Computed values

CsAgF2 in P4/mmm | DFT (LDA) | atomic volume: 19.2 Å^3/atom
InGa5N6 in Cm, +4.5% biaxial strain in the (001) plane | DFT-PBEsol | atomic volume: 12.6 Å^3/atom
Cs2Pb2BrCl5 in I4/mmm | SevenNet-0 (machine-learned potential) | atomic volume: 38.7 Å^3/atom
SrLi2Si2 in I4/mmm | PET-OMat-S (machine-learned potential) | atomic volume: 21.4 Å^3/atom
fluoroperovskite CsCaF$_{3}$, +2% biaxial strain in the (001) plane | DFT-PBEsol | atomic volume: 18.6 Å^3/atom
GeZn$_{4}$O$_{5}$ in No. 160 | SevenNet-0 (machine-learned potential) | atomic volume: 13.1 Å^3/atom
NaCl-type LuN | PBE+D3(BJ) | atomic volume: 13.2 Å^3/atom; vs experiment: volume = 13.53 Å³/atom (diffraction)
B2 CoFe in No. 221 | EAM (force field) | atomic volume: 11.4 Å^3/atom; vs experiment: volume = 11.66 Å³/atom (diffraction)
ordered Sn$_{0.125}$Ge$_{0.875}$ in No. 8, at 2 GPa | GFN1-xTB (tight binding) | atomic volume: 24.5 Å^3/atom
PbCdS$_{2}$ in No. 156, at 1 GPa | PET-OMat-S (machine-learned potential) | atomic volume: 30.1 Å^3/atom
Mn$_{3}$RhN in No. 221 | DFT (LDA) | atomic volume: 10.0 Å^3/atom
TaWMo$_{4}$P$_{6}$ in No. 25 | PET-MAD-S 1.6 (machine-learned potential) | atomic volume: 14.7 Å^3/atom